DFT results

Formula, Symmetry, experiment, Method, Result
Nowotny–Juza LiMgAs, -, -, r2SCAN+rVV10, density 3.03 g/cm³; energy above competing phases -90 meV/atom; cohesive energy 3.05 eV/atom
Mn2ZnAs2, "P2/m, no. 10", -, DFT (r2SCAN), largest atomic moment 4.09 μB; magnetisation 0.00 T; lead of parallel spins over the best other order -293 meV per magnetic atom
Sr2Zn3, "Cmcm, no. 63", -, DFT-PBEsol, density 4.64 g/cm³; states at Fermi level 0.82 per eV per atom
KBi(CO3)2, "R-3, no. 148", -, "HSE06, on the structure from r2SCAN, of the electrons alone, at long wavelengths", birefringence in HSE06 0.308; refractive index in HSE06 1.716
palladium selenate (PdSeO4), "C2/c, no. 15", -, hybrid DFT (HSE06), calculated least direct gap 3.46 eV
ReTcZn, P-3m1, -, linear response in PBEsol, electron-phonon coupling λ 0.53
Bi3Te2Cl10, "P-1, no. 2", -, r2SCAN+rVV10, density 4.74 g/cm³; energy above competing phases 5 meV/atom; cohesive energy 2.76 eV/atom
BiPtS, "P213, no. 198", -, anisotropic Eliashberg theory in PBEsol, superconducting temperature by anisotropic Eliashberg theory 1.8 K
BaMg2Au2, "I4/mmm, no. 139", -, DFT (r2SCAN), resistivity at 300 K of a square wire 8 nm wide in r2SCAN 26.5 μΩ cm
KCd4P3, "R-3m, no. 166", -, DFT (r2SCAN), electronic permittivity by r2SCAN 10.20
RbMgPS4, "I-4, no. 82", -, r2SCAN+rVV10, energy of formation -1.00 eV/atom
Li2BaS2, "I4/mmm, no. 139", -, hybrid DFT (HSE06), calculated least direct gap 2.93 eV
SrAcAlO4, "C2/m, no. 12", -, DFT (r2SCAN), net moment 0.00 μB/atom
elpasolite Cs2NaCeCl6, -, "formation enthalpy = -2.476 eV/atom (ideal cryolite (elpasolite), cubic, single crystal, 298 K, solution calorimetry with thermochemical cycle)", r2SCAN+rVV10, energy of formation -2.50 eV/atom
AgMo6Se2S6, "R-3, no. 148", -, "r2SCAN, from the Fermi surface", mean plasma frequency 1.74 eV
Cu3AuI4, P-43m, -, r2SCAN+D4, "holes' least distance to the next band, among the states near their edge 0.00 eV; hole mass in the lightest direction 0.82 mₑ; hole mass in the heaviest direction 0.82 mₑ; holes' distance to the next band at their edge 0.00 eV; greatest mass of either carrier in any direction 0.82 mₑ; greater of the two carriers' density-of-states masses 2.25 mₑ"